Calculated properties

formula  space group  case  experimental value  method  computed direct gap Eg,dir [eV]
GaAlAsSb  R3m, No. 160  +1.6% biaxial strain in the (0001) plane, other dimensions held  -  HSE06@PBE  0.696
Al2O3  R-3, No. 148  +2% uniaxial strain along [0001]  unstrained Al2O3 (R-3c): band gap 8.8 eV  GW (G0W0 from PBE)  8.483